compound & symmetry & case & theory & remark & result & lab value \\
\hline
Zn5STe4 & R3m & +2.4% biaxial strain in the (0001) plane & vdW-DF-C09 & - & computed minimum vertical band gap 0.731 eV & - \\
niobium tungsten vanadium oxide NbWV2O8 & Cmm2 & FM state & GGA-PBEsol & - & average volume per atom 11 A^3/atom & - \\
FeCo9 intermetallic & Amm2 & under an applied pressure of 6 GPa & GGA-PBE & - & computed band-gap energy 0.0 eV & - \\
B2 nickel monoaluminide & Pm-3m & - & GGA-PBE & - & elastic stiffness constant C44 118.0 GPa; ν (Hill average) 0.304; polycrystalline P-wave velocity 6.601 km s⁻¹; speed of sound (shear waves, polycrystal) 3.503 km s⁻¹; Θ_D (elastic) 507.8 K & C44 = 116 GPa, Poisson's ratio = 0.31 (CsCl type (B2)) \\
SnSSe & P-3m1 & +1% (0001) biaxial strain & LDA & - & direction-averaged hole mass m_h (harmonic mean) 0.588 m₀ & - \\
InGaSe2 & P4/mmm & - & r²SCAN & - & density of electronic states g(E) within roughly 0.2 eV on either side of the Fermi level 0.374 states/eV per atom & - \\
hafnium vanadium oxide HfVO4 & P-4m2 & - & SevenNet-l3i5 (machine-learned potential) & - & average volume per atom 11 A^3/atom & - \\
InGa2AsSb2 & Cm & +2.4% uniaxial strain parallel to [100] & GGA-PBEsol & - & strain energy per atom 4.298 meV atom⁻¹; σ_uniaxial (tensile > 0) 2.067 GPa & - \\
w-boron nitride & P63mc & +1.6% biaxial strain parallel to (11-20), zero out-of-plane strain & GGA-PBE & - & electron effective mass m* 0.43 m₀ & - \\
Zn2SSe & R-3m & - & PET-MAD-S 1.6 (machine-learned potential) & without LO-TO splitting & highest Γ-point phonon frequency 241 cm^-1 & - \\
ideal beta-cristobalite germania & Fd-3m & -1% (110) biaxial strain & AM05 & - & average volume per atom 21 A^3/atom & unstrained GeO2 (P42/mnm): volume = 9.20 Å³/atom (diffraction) \\
thortveitite-type lutetium pyrosilicate & - & -2.4% uniaxial strain parallel to [100] & PET-OMat-S (machine-learned potential) & - & strain energy per atom 5.150 meV atom⁻¹; σ_uniaxial (tensile > 0) -5.307 GPa & - \\